{"compound": "ZnMn₂Se₄", "space_group": "I4₁/amd, tetragonal", "system": "Mg_{Zn}, 1 in 4", "method": "DFT-PBE", "substitution energy [eV]": -0.92}
{"compound": "NbP(110)", "space_group": "I4₁md, tetragonal", "system": "8.2 Å film", "method": "DFT-PBEsol", "average nearest-neighbor distance [Å]": 2.460, "film thickness (nucleus to nucleus) [Å]": 7.146, "shortest nearest-neighbor distance [Å]": 2.380}
{"compound": "V₃CrTe₆", "space_group": "R3̄, rhombohedral", "method": "DFT-PBE", "D_calc [g cm⁻³]": 6.430, "average nearest-neighbor distance [Å]": 2.748, "cell parameter a [Å]": 6.860, "c [Å]": 18.45, "average nearest-neighbor distance around V (CN = 6) [Å]": 2.765, "average nearest-neighbor distance around Cr (CN = 6) [Å]": 2.741}
{"compound": "GaAl₂As₃", "system": "(010)-oriented slab, about 12 Å thick ({110} on the underlying cubic axes)", "method": "MS2", "calculated electronic band gap [eV]": 1.32}
{"compound": "MoGeSi(001)", "space_group": "Cmcm, orthorhombic", "system": "4.6 Å film", "method": "DFT-PBE", "electron work function [eV]": 4.29}
{"compound": "InAlS₃", "space_group": "R3̄, rhombohedral", "method": "DFT-PBE", "directional harmonic mean hole mass ⟨1/m_h*⟩⁻¹ [m₀]": 0.720, "Hill shear modulus [GPa]": 32.74, "E_VRH [GPa]": 86.60, "C11 [GPa]": 139.7, "C12 [GPa]": 66.56}
{"compound": "NbMoS2Se2", "space_group": "Pm", "method": "rev-vdW-DF2", "formation energy [eV atom⁻¹]": -0.97}
{"compound": "RuIrO4", "space_group": "Cmmm", "system": "P substituting for O (next to 2 Ir and 1 Ru), under -1.5% of biaxial strain in the (100) plane ({110} on the underlying tetragonal axes), 1 in 16", "method": "LAK", "average DOS within approximately ±0.4 eV of the Fermi level [states/eV per atom]": 0.469}
{"compound": "wurtzite CdS", "space_group": "P63mc", "method": "DFT-r2SCAN", "calculated electronic band gap [eV]": 1.63, "experiment": "band gap = 2.42 eV (wurtzite, at Γ)"}
{"compound": "PdCo₂(101̄0)", "space_group": "P3̄m1, trigonal", "system": "11.4 Å film", "method": "LDA (VWN)", "remark": "doubtful: it includes the strain energy of another functional's geometry", "surface energy per unit area [J/m2]": 2.37}
{"compound": "SrPd₅", "space_group": "P6/mmm, hexagonal", "system": "Ba_{Sr}, 1 in 6", "method": "DFT-r2SCAN", "substitution energy [eV]": 0.13}
{"compound": "Rb₂CaSnCl₅Br", "space_group": "Amm2, orthorhombic", "method": "DFT-PBEsol", "average nearest-neighbor distance around Sn (CN = 6) [Å]": 2.785}
{"compound": "HfTi₂N₃", "space_group": "Immm, orthorhombic", "method": "DFT-PBE", "remark": "doubtful: it includes the strain energy of another functional's geometry", "formation energy [eV atom⁻¹]": -1.71}
{"compound": "ZrSnSe4", "system": "Ga substituting for Sn in a sheet, 1 in 6", "method": "DFT-PBEsol", "substitution energy [eV]": 0.22}
{"compound": "BiSb₃SeSTe₄", "system": "atomically thin sheet", "method": "HSE06@PBE", "EA [eV]": 4.06}
{"compound": "LiBeBO₃(010)", "space_group": "P1̄, triclinic", "system": "4.0 Å film", "method": "DFT-PBEsol", "ionisation energy [eV]": 5.91}
{"compound": "ordered Hf₀.₈₇₅Zr₀.₁₂₅C", "space_group": "P4/mmm, tetragonal", "system": "neutral Nᵢ, 32-atom cell, from the pure elements", "method": "PET-OMAD-S (machine-learned potential)", "ΔE_f [eV]": 2.18}
{"compound": "Sn3GeS4Se4", "system": "sheet", "method": "DFT-PBE", "remark": "doubtful", "ionisation energy [eV]": 5.97}
{"compound": "Al2PSb", "space_group": "R3m", "system": "(11-20) surface, 8.2 Å film", "method": "DFT-PBEsol", "ionisation energy [eV]": 5.16}
{"compound": "Sb2Se3", "space_group": "Pnma", "system": "sheet, 1 layer", "method": "PET-OMAD-S+D3(BJ) (machine-learned potential)", "cleavage energy [J/m2]": 0.90}
{"compound": "Sb₂SSeTe", "space_group": "R3m, rhombohedral", "system": "atomically thin sheet, 2 layers", "method": "PBE+D3(BJ)", "remark": "doubtful", "EA [eV]": 4.49}
{"compound": "Al3GaAs4", "space_group": "Pm-3m", "method": "DFT-PBEsol", "remark": "doubtful", "formation energy referenced to the Fm3̄m phases of AlAs and GaAs [meV atom⁻¹]": 2.596}
{"compound": "NiZnInSb(112̄0)", "space_group": "P3m1, trigonal", "system": "8.5 Å film", "method": "DFT-PBE", "average DOS within approximately ±0.2 eV of the Fermi level [states/eV per atom]": 0.632}
{"compound": "WMoSSe₃", "space_group": "P3m1, trigonal", "system": "neutral V_{W}, 24-atom cell", "method": "r²SCAN+D3(BJ)", "remark": "doubtful: the moment doesn't fit the electron count, so bands are partly filled on this k-mesh", "calculated electronic gap between occupied and empty levels [eV]": 0.000}
{"compound": "α-quartz SiO2", "space_group": "P3121", "system": "Ga substituting for Si, 1 in 9", "method": "DFT-PBEsol", "net spin magnetic moment per cell [Bohr magnetons]": 1, "maximum local spin moment [Bohr magnetons]": 0.146}
{"compound": "Au₅CuSn₆", "space_group": "C2/m, monoclinic", "method": "MACE-MPA-0 (machine-learned potential)", "remark": "without LO-TO splitting", "highest optical phonon frequency at Γ [cm^-1]": 179}
{"compound": "MoGe₂", "space_group": "Pnma, orthorhombic", "method": "DFT-PBE", "cell parameter a [Å]": 6.398, "length of lattice vector b [Å]": 3.475, "c [Å]": 8.635, "experiment": "a = 6.343, b = 3.451, c = 8.582 Å (diffraction, on the paper's own axes)"}
{"compound": "In2GaAl3N6", "space_group": "P3m1", "system": "neutral H interstitial, 36-atom cell, from the pure elements", "method": "DFT-r2SCAN", "remark": "doubtful: it includes the strain energy of another functional's geometry", "ΔE_f [eV]": 1.72}
{"compound": "ordered Ta₀.₅Nb₀.₅C(112̄0)", "space_group": "P6̄m2, hexagonal", "system": "4.5 Å film", "method": "DFT-PBEsol", "average DOS within approximately ±0.2 eV of the Fermi level [states/eV per atom]": 0.599}
{"compound": "InGaAl₂N₄(010)", "space_group": "Cm, monoclinic", "system": "4.9 Å film", "method": "DFT (LDA)", "remark": "doubtful: it includes the strain energy of another functional's geometry", "surface energy per unit area [J/m2]": 2.18}
{"compound": "Na₄SnS₄(001)", "space_group": "P4̄2₁c, tetragonal", "system": "13.9 Å film", "method": "DFT-r2SCAN", "EA [eV]": 3.59}
{"compound": "InGa₂Al₃As₂P₄", "space_group": "P1, triclinic", "system": "neutral V_{Al} (site 3 of 3), 36-atom cell", "method": "DFT-PBEsol", "remark": "doubtful", "net spin magnetic moment per cell [Bohr magnetons]": 0.181, "maximum local spin moment [Bohr magnetons]": 0.027}